C10H6CoN6NaO8 (P-1): theory against experiment

### Volume
| source | value | notes |
|---|---|---|
| r²SCAN+rVV10 | 10.3 Å³/atom | calculated |
| lab | 10.81 Å³/atom | 293 K, diffraction |